We ran TM on C₅Hf₂Nb₂W (R3m) (remark: doubtful: it includes the strain energy of another functional's geometry) and found that its enthalpy of formation is -0.69 eV/atom. Experiment gives C14H10Br4FeS9 (P-1) a volume of 16.32 Å³/atom (296 K, diffraction). We ran PET-OMat-S+D3(BJ) (machine-learned potential) on C14H10Br4FeS9 (P-1) and found that its volume is 15.8 Å^3/atom. We ran HSE06 on GaInS₃ (P6₁) (-1.5% strain applied along the [0001] axis) and found that its average lateral strain is 0.463 %. When Ba2SrCu3As3 (R32) (+1% uniaxial strain along [11-20]) is calculated with r²SCAN+D3(BJ)-ATM, the volume is 23.9 Å^3/atom.